{"compound": "WMoO6", "space_group": "P4/nmm", "method": "DFT (PBE)", "computed smallest direct gap [eV]": 0.184}
{"compound": "AlB4N3As2", "space_group": "Cm, monoclinic", "system": "P = 1 GPa", "method": "rev-vdW-DF2", "remark": "doubtful", "electron effective mass [electron masses]": 0.46}
{"compound": "Mo6TlTe8", "space_group": "R-3", "method": "DFT (PBEsol)", "formation energy [eV per atom]": -0.2}
{"compound": "Sn3GeO8", "space_group": "Pmmm, orthorhombic", "method": "DFT (PBE)", "electron effective mass [electron masses]": 0.16}
{"compound": "trisodium antimonate", "space_group": "P-43n, cubic", "system": "(111) biaxial strain, ε = +1%", "method": "DFT (PBEsol)", "volume [Å³ per atom]": 15, "expt.": "unstrained Na3SbO4 (P2/c): volume = 12.21 Å³/atom (diffraction)"}
{"compound": "NbAlPb2O6", "space_group": "P4/mmm, tetragonal", "method": "MACE-MPA-0 (machine-learned potential)", "remark": "without LO-TO splitting", "highest zone-center phonon [cm⁻¹]": 655}
{"compound": "Ni4Pt2PdCo", "space_group": "Pmmm, orthorhombic", "method": "DFT (PBEsol)", "magnetic moment [μB per atom]": 0.7}
{"compound": "TiZrHf2O8", "space_group": "P-42m, tetragonal", "method": "DFT (PBE)", "computed band gap [eV]": 3.4}
{"compound": "SnSi4C5", "space_group": "R3m, rhombohedral", "system": "(0001) biaxial strain, ε = +3%", "method": "PET-OMAD-S+D3(BJ) (machine-learned potential)", "energy relative to the unstrained cell [meV/atom]": 29.41, "mean in-plane stress, positive in tension [GPa]": 13.24}
{"compound": "CoFeLi2O4", "space_group": "R-3m, rhombohedral", "method": "AM05", "computed band gap [eV]": 0.0}
{"compound": "Ge3As4", "space_group": "P63/m, hexagonal", "method": "DFT (PBE)", "density of states within about 0.4 eV of the Fermi level [states/eV per atom]": 0.288}
{"compound": "MgO", "space_group": "Fm-3m", "system": "-0.8% biaxial strain in the (111) plane", "method": "GW (G0W0@PBE)", "computed smallest direct gap [eV]": 7.027, "expt.": "unstrained MgO (Fm-3m): band gap = 7.7 eV (approximate)"}